{"formula": "CaRhBi", "sg": "No. 62", "xc": "r2SCAN+rVV10", "total magnetic moment per atom [μB/atom]": 0.00}
{"formula": "cubic strontium titanate", "xc": "r2SCAN", "electron effective mass for density of states calculations [m_e]": 2.33, "valence-band DOS effective mass [m_e]": 5.22, "smallest vertical gap to the next band up among states near the conduction band edge [eV]": 0.00, "m*e along the lightest axis [m_e]": 0.69, "m*e along the heaviest axis [m_e]": 0.69, "magnitude of the exchange splitting of the conduction band edge [eV]": 0.00, "lab value": "electron mass 1.5 mₑ (a cyclotron mass, at a low temperature, by quantum oscillations, on electron-doped single crystals)"}
{"formula": "1212-type TlSr2YCu2O7", "xc": "r2SCAN", "E_form [eV per atom]": -2.10}
{"formula": "Ba3Sc4O9", "sg": "No. 166", "xc": "r2SCAN", "remark": "without LO-TO splitting", "highest phonon wavenumber at q = 0 (without LO–TO splitting) [cm⁻¹]": 728}
{"formula": "Hf2CoPd", "sg": "No. 12", "case": "(001) surface plane", "xc": "RPA, on RPBE's structures", "RPA adsorption energy of CO [eV]": -2.85}
{"formula": "Lu16Bi15NbO48", "sg": "No. 1", "xc": "r2SCAN", "remark": "the magnetic order is undecided", "total magnetic moment per atom [μB/atom]": 0.03}
{"formula": "KAg2SbS4", "sg": "No. 121", "xc": "r2SCAN+rVV10", "E_form [eV per atom]": -0.48}
{"formula": "TiW2", "sg": "P-3m1", "case": "(01-11) surface", "xc": "r2SCAN", "remark": "on (01−11), with the saddle 0.47 eV below the gas", "ΔE‡_diss from H2O(g) (r²SCAN) [eV]": 0.00}